Calculated properties

1. As1 Au1 In2 S2 (I-4m2, #119), on the lattice of AgIn2AsS2: B3LYP computed bandgap energy 0.27 eV
2. iron digermanide (FeGe2) (C2/m, #12): LDA magnetic moment 0.13 μB per atom
3. Pt5Ni2Ge4 (P3m1): MACE-MPA-0 (machine-learned potential) ΔHf -0.31 eV per atom
4. Nb1 Pt3 (Pm-3m, #221), +1.5% uniaxial strain along [001]: PBEsol N(E) within ~0.2 eV of EF 1.344 states/eV per atom, Fermi velocity averaged over the Fermi surface 2.532 10⁵ m/s, energy relative to the unstrained structure 2.265 meV atom⁻¹, applied uniaxial stress (σ > 0 for tension) 3.305 GPa
5. Cu2 O5 Sr2 (Pbam, #55): AM05 N(E) within ~0.4 eV of EF 0.621 states/eV per atom
6. Ba1 Pt2 Si1 (P63/mmc, #194): PBEsol C33 113.6 GPa, C44 19.15 GPa, Poisson's ratio (Voigt–Reuss–Hill average) 0.360, polycrystalline P-wave velocity 3.460 km/s, transverse wave speed cT in a polycrystalline solid 1.619 km/s, Debye temperature from elastic constants 193.2 K
7. CsCuC2 (P42/mmc): r2SCAN a-axis lattice constant 4.915 Å, c-axis lattice parameter 9.285 Å, ρ_calc 3.264 g/cm3, average distance from each atom to its closest neighbor 1.942 Å; vs expt.: a = 4.941 Å (X-ray powder diffraction)
8. Pt1 Ru5 W2 (Amm2, #38): PBEsol mean atomic volume 14.0 Å^3/atom
9. Al2 As3 B1 (Imm2, #44): HSE06 computed bandgap energy 1.41 eV
10. Ag1 Ti1 (P4/mmm, #123): LDA mean atomic volume 15.8 Å^3/atom; vs expt.: volume = 17.17 Å³/atom (diffraction)
11. C8H6N2O2Se4 (P-1): r2SCAN+D3(BJ) mean atomic volume 13.1 Å^3/atom
12. Sc2TaCo (Imm2): PET-OMat-S (machine-learned potential) mean atomic volume 18.4 Å^3/atom